ZnMgCa [I4mm]
functional: HSE12s
remark: doubtful: it relaxed to a cell whose proportions differ from the given one's by over 8%
atomic volume: 24.9 Å^3/atom

PtAu2 [C2/m], +2.4% uniaxial strain along [100], other dimensions held
functional: r²SCAN
remark: without LO-TO splitting
highest-frequency Γ mode without LO–TO splitting: 146 cm⁻¹

MgZnS2 [Cm]
functional: r²SCAN
average bond length from Mg to its 4 closest atoms: 2.439 Å

BiCd2YO6 [R3]
functional: r²SCAN
harmonic average of the effective mass of holes over crystal directions: 3.446 m_e

VTaSi2P2 [P4mm], on the lattice of TaVSi2As2
functional: r²SCAN
avg. NN distance r_NN: 2.549 Å
mean distance between the phosphorus site and the 9 closest atoms: 2.767 Å

Cu4PtLa [F-43m]
functional: r²SCAN
e-ph coupling constant: 0.496
conduction-electron mean free path at 300 K: 4.460 nm

Sc2InGaN4 [P2/m], +2.4% biaxial strain in the (001) plane, other dimensions held
functional: DD-r2SCANH
calculated lowest direct bandgap: 2.968 eV

YInS2 [R-3m]
functional: HSE
atomic volume: 25.7 Å^3/atom

PuCs2Cl6 [P-3m1]
functional: GGA-PBEsol
minimum optical phonon frequency ω_min at the Γ point (imaginary modes negative): 38.39 cm⁻¹

MoCrV3 [Cmcm]
functional: r²SCAN
DOS near E_F (about ±0.4 eV): 1.117 states/eV per atom
max. Γ phonon freq. (computed cell): 302.9 cm⁻¹
excess enthalpy over a mechanical mixture of I4/mmm V3Cr2 and I4/mmm V3Mo2: 21.61 meV per atom

BiY2O2 [I4/mmm], -2.4% biaxial strain in the (100) plane
functional: r²SCAN
remark: without LO-TO splitting
highest-frequency Γ mode without LO–TO splitting: 547 cm⁻¹

In3GaAsSb3 [Pm], on the lattice of In3GaPSb3
functional: GGA-PBEsol
calculated band-gap energy: 0.00 eV

NiTi2Si [P4/mmm]
functional: rev-vdW-DF2
DOS near E_F (about ±0.2 eV): 1.116 states/eV per atom
Fermi-surface average of v_F: 2.712 10⁵ m/s

Cu2BeI4 [I-42m]
functional: GGA-PBEsol
harmonic average of the effective mass of holes over crystal directions: 0.584 m_e
G_H: 14.74 GPa
Young's modulus (Voigt–Reuss–Hill average): 37.55 GPa
elastic constant C11: 39.81 GPa
elastic constant C12: 17.30 GPa

VCuO3 [Cm]
functional: r²SCAN
remark: without LO-TO splitting
highest-frequency Γ mode without LO–TO splitting: 957 cm⁻¹

α-HgS, -3% biaxial strain in the (10-10) plane
functional: DD-r2SCANH
calculated lowest direct bandgap: 2.226 eV
observed: unstrained HgS (α (cinnabar, hexagonal), P3121): band gap 2.0 eV

Au3V [P4/mmm]
functional: HSE
remark: not the ground state; doubtful
atomic volume: 16.4 Å^3/atom

InP, +2.4% uniaxial strain along [110]
functional: r²SCAN
remark: without LO-TO splitting
highest-frequency Γ mode without LO–TO splitting: 296 cm⁻¹
observed: unstrained InP (zincblende, F-43m): highest zone-centre phonon 308.2 cm⁻¹ (4.2 K, quoted from earlier work)

GaOs [Pm-3m]
functional: HSE
calculated band-gap energy: 0.00 eV

Os2Ca2Ge2C [C2/m], +1.2% shear strain between [010] and [001]
functional: GGA-PBEsol
remark: without LO-TO splitting
highest-frequency Γ mode without LO–TO splitting: 946 cm⁻¹

ordered Zr0.5Ti0.5O [P321]
functional: MACE-MPA-0 (machine-learned potential)
max. Γ phonon freq. (computed cell): 541.1 cm⁻¹
excess enthalpy over a mechanical mixture of P-62m TiO and P-62m ZrO: 28.98 meV per atom

MgYCu2 [Fm-3m]
functional: PET-MAD-S 1.6 (machine-learned potential)
ΔE_f: -0.19 eV per atom

Mo4RuNb [Cmm2]
functional: SevenNet-l3i5 (machine-learned potential)
remark: without LO-TO splitting
highest-frequency Γ mode without LO–TO splitting: 243 cm⁻¹

KGeO6I [P312], +2.4% uniaxial strain along [1-100]
functional: r²SCAN
lattice parameter a: 5.106 Å
c-axis lattice parameter: 6.018 Å
density: 4.162 g/cm³
avg. NN distance r_NN: 1.988 Å
shortest Ge–X distance (X in the first shell): 1.896 Å
first-shell Ge bond distance (max.): 1.923 Å

In6P3As2Sb [P3m1]
functional: GGA-PBEsol
bulk modulus B: 57 GPa

perovskite ScLaO3
functional: HSE
calculated band-gap energy: 5.85 eV
observed: band gap 6.0 eV (onset of optical conductivity)

LiMgN [P42/mmc]
functional: vdW-DF3-opt1
calculated band-gap energy: 0.79 eV
observed: LiMgN (alloy, Fm-3m): band gap 3.2 eV (photoacoustic spectroscopy)

LiAu3Y4 [P4/mmm], +1.2% biaxial strain in the (001) plane
functional: GGA-PBEsol
atomic volume: 23.2 Å^3/atom

ordered LiIn0.5Ga0.5Se2 [I-4]
functional: HSE
calculated lowest direct bandgap: 2.852 eV
harmonic average of the effective mass of holes over crystal directions: 0.530 m_e

BiRb2CsF6 [R3]
functional: r²SCAN
harmonic average of the effective mass of holes over crystal directions: 3.189 m_e

InCuNb4 [I422]
functional: r²SCAN
DOS near E_F (about ±0.2 eV): 0.796 states/eV per atom

Al2RhRu2Ti [Cmmm]
functional: optB86b-vdW
DOS near E_F (about ±0.2 eV): 0.400 states/eV per atom